How well do first-principles methods describe (NH4)2Zn2P6O18·8H2O (P-1)?

### Volume
| source | value | notes |
|---|---|---|
| r2SCAN+rVV10 | 9.28 Å³/atom | calculated |
| measured | 9.66 Å³/atom | diffraction |